Crystal & Space group & Case & Functional & Remark & Magnetization M [μB per atom] & experiment \\
\hline
LiMnF3 & R-3 & - & PBEsol & - & 0.00 & - \\
PbMnS3 & P63mc & - & r2SCAN & - & 0.61 & - \\
CsSrFeO3 & Cmce & - & r2SCAN & - & 0.00 & - \\
Fe4CdB4Pb & Cmmm & P = 16 GPa & r2SCAN & - & 0.56 & - \\
CuO2 & Fd-3m & - & r2SCAN & - & 0.34 & - \\
lithium iron phosphate & I-4 & magnetic ordering: ferromagnetic & PBEsol+U & doubtful: the cell isn't fully relaxed & 0.57 & LiFePO4 (orthorhombic olivine, Pnma): saturation moment per atom 0.6286 μB (single crystal, in a saturating field, 5 K, pulsed-field magnetization) \\
VReS3Te & P3m1 & lattice parameters set to WReS3Te values & vdW-DF2 & - & 0.13 & - \\
EuFeTi2O6 & Fm-3m & at 12 GPa & PBEsol & - & 1.03 & - \\
CrMnPGe & Cm & under uniaxial strain of -3% in the [100] direction, other dimensions fixed & PBEsol & doubtful & 0.00 & - \\
Sr2TiRuO6 & P4/mbm & - & WC & - & 0.14 & - \\
Rb2MnCu3F10 & P-1 & - & r2SCAN & - & 0.25 & - \\
Fe9Co3O16 & P-4m2 & - & r2SCAN & - & 0.89 & - \\
iron selenide & F-43m & - & LDA & not the ground state & 0.14 & - \\
CoRu2P2O10 & P21/c & - & r2SCAN & - & 0.00 & - \\
RhCo6Ni & Pm & - & PBEsol & - & 1.38 & - \\
Ru5Co & P-3m1 & - & PBE & - & 0.19 & - \\
VSnSe4 & P-3m1 & - & HSEsol & - & 0.17 & - \\
Cr2OTeI2 & Pmm2 & - & rev-vdW-DF2 & - & 1.01 & - \\
Na2TiMn3O8 & Cc & - & PBE+U & - & 0.79 & - \\
Li2NiW2O8 & P-1 & -1.5% equibiaxial strain in (010) & SCAN & - & 0.15 & - \\
RuCo & R-3m & - & BLYP & not the ground state & 0.51 & - \\
MoVS3Te & P3m1 & -1.2% equibiaxial strain in (0001) & PBE+D3(BJ) & - & 0.11 & - \\
Cr2PCl & P-4m2 & - & BLYP & - & 2.00 & - \\
FeCoAgPb & F-43m & - & WC & - & 1.08 & - \\
VPtSe4 & P2/m & - & PBE+D3(BJ) & - & 0.21 & - \\
Sr2MnSeO6 & C2/m & - & r2SCAN & - & 0.00 & - \\
TiNbO4 & P-4m2 & - & SCAN & - & 0.17 & - \\
Ti2WVO8 & Cmmm & - & r²SCAN+rVV10 & not the ground state & 0.25 & - \\
GdYO2 & R3m & - & revPBE & - & 1.70 & - \\
Fe2Co2PtNi3 & P4mm & - & PBE & - & 1.40 & - \\
Ti3CrMo2N6 & P-6 & - & PBEsol & - & 0.04 & - \\
Cd2FeClBr5 & P3m1 & -2.25% equibiaxial strain in (0001) & LDA & - & 0.44 & - \\